Simulation summary

Zr2TiCo6P6 [Fmmm, orthorhombic] by optPBE-vdW (remark: doubtful: it includes the strain energy of another functional's geometry) → formation energy referenced to the I4/mmm phases of ZrCo2P2 and TiCo2P2 3.611 meV/atom
Sn5Se5S (010) [C2/m, monoclinic], film 8.7 angstroms in thickness by PBEsol → surface energy γ 0.27 J/m^2
HfTa5C5 [C2/m, monoclinic], neutral interstitial N atom, 33-atom cell, μi = μi(pure element) by r2SCAN+SOC (remark: doubtful: it includes the strain energy of another functional's geometry) → E_form -1.55 eV
Zr3Si2 [P4/mbm] by r2SCAN → near-Fermi-level density of states (DOS, window half-width ≈ 0.4 eV) 0.685 states/eV per atom
orthorhombic BaVS3 (110), film 17.2 angstroms in thickness by HSE06 → total magnetic moment per atom 0.20 μB/atom
ScCuGe [P31m, trigonal], substitutional Al on the Ge site (next to 3 Cu and 6 Sc), 1 out of 9 by PBEsol → near-Fermi-level density of states (DOS, window half-width ≈ 0.4 eV) 0.313 states/eV per atom
ScCoFeGe2 [I-4m2], (100) surface, 5.8 Å film by r2SCAN (remark: doubtful: the cell isn't fully relaxed) → total magnetic moment per atom 0.52 μB/atom
MgRuCo2C [P4/mmm, tetragonal], neutral Mg monovacancy, 30-atom cell, μi = μi(pure element) by PBEsol → E_form 3.24 eV
VMoSi, thin film exposing the (10-10) face, ~12 Å thick, indexed on the ordered crystal's axes, outermost V replaced by Zr by HSE06 → work function 4.43 eV
KNbO3 [R-3, rhombohedral] by PBEsol → formation energy from the elements -2.62 eV/atom; vs experiment: KNbO3 (orthorhombic perovskite, Amm2): formation enthalpy = -1336 kJ/mol (powder, 298 K, oxide melt solution calorimetry with thermochemical cycle)
BaSbAs (11-20) [P3m1, trigonal], film 7.2 angstroms in thickness by rev-vdW-DF2 → near-Fermi-level density of states (DOS, window half-width ≈ 0.2 eV) 0.475 states/eV per atom
Sb2Te5 [C2/m] by MACE-MPA-0+D3(BJ) (machine-learned potential) (remark: doubtful: it relaxed to a cell whose proportions differ from the given one's by over 8%) → volume per atom 32.7 Å3/atom
Ca5Al4 [C2/m, monoclinic] by r2SCAN → near-Fermi-level density of states (DOS, window half-width ≈ 0.4 eV) 0.668 states/eV per atom
Co4Ni (010) [Immm, orthorhombic], film 5.2 angstroms in thickness by HSE06 → calculated energy band gap 0.00 eV
SrIrZn2 [R3m, rhombohedral], substitutional Pt on the Ir site, 1 out of 8 by HSE06 (remark: doubtful) → near-Fermi-level density of states (DOS, window half-width ≈ 0.4 eV) 0.371 states/eV per atom
Sr2Sb2Te [I4/mmm], (101) surface, 8.3 Å film by r2SCAN+SOC → surface energy γ 0.37 J/m^2
Tl2Au4S3 [Pmmn, orthorhombic], substitutional Cd on the Au site (site 2 of 2), 1 out of 16 by r2SCAN → ΔE_sub 0.48 eV
K2CdGeSe4 [I-42m], (001) surface, 10.2 Å film by PBEsol → surface energy γ 0.72 J/m^2
La4As2SbBi [P2/m, monoclinic], substitutional Sr on the La site (next to 3 As, 2 Bi and 1 Sb), 1 out of 16 by PBEsol → near-Fermi-level density of states (DOS, window half-width ≈ 0.4 eV) 0.357 states/eV per atom
La3GaO [C2/m] by PBEsol (remark: without LO-TO splitting) → highest Γ-point phonon frequency 335 1/cm
SrCu2O4 [I4_1/a, tetragonal], substitutional Se on the O site, 1 out of 16 by DD-RSH-CAM → calculated largest spacing between adjacent energy levels near the Fermi level 1.925 eV, calculated E_LUMO − E_HOMO 1.925 eV
ordered PbS0.25Te0.75 (100) [C2/m, monoclinic], film 14.5 angstroms in thickness by LDA → CBM depth below vacuum 4.38 eV
ordered Sn0.5Ge0.5Se0.125S0.125Te0.75 [P-1, triclinic] by optB88-vdW (remark: doubtful: it includes the strain energy of another functional's geometry) → formation energy referenced to the C2/m phases of Sn2Ge2SeTe3 and Sn2Ge2STe3 0.404 meV/atom
ScTi2Ga4 (101) [I4/mmm, tetragonal], film 16.6 angstroms in thickness by HISS → calculated energy band gap 0.00 eV
CeSF [P4/nmm] by HSE06 (remark: doubtful: the run may have ended in a false, metastable or unconverged electronic or spin state) → total magnetic moment per atom 0.33 μB/atom
TiMo3S7Se [Pm, monoclinic], neutral S-on-Mo antisite defect (next to 5 S and 1 Se), 24-atom simulation cell by rVV10 → near-Fermi-level density of states (DOS, window half-width ≈ 0.4 eV) 0.467 states/eV per atom
Pd2B [Pnnm], Cd substituting for Pd, 1 in 16 by mBEEF → near-Fermi-level density of states (DOS, window half-width ≈ 0.4 eV) 0.237 states/eV per atom
Mg3AgCu2 [P4/mmm], neutral C interstitial, 24-atom cell by r2SCAN → maximum host-atom displacement 0.299 Å
FeAl (110) [Imma, orthorhombic], film 9.6 angstroms in thickness by r2SCAN → surface energy γ 2.11 J/m^2
SrFe2O6 [P-31m, trigonal] by AM05 → max. atomic spin moment ms 2.152 μ_B
Sc2AgAuAl2 [P3, trigonal] by HISS (remark: doubtful) → formation energy referenced to the P-62c phases of ScAuAl and ScAgAl -5.170 meV/atom
Ni3Sn2Sb2 [P1, triclinic] by vdW-DF3-opt1 → near-Fermi-level density of states (DOS, window half-width ≈ 0.4 eV) 0.441 states/eV per atom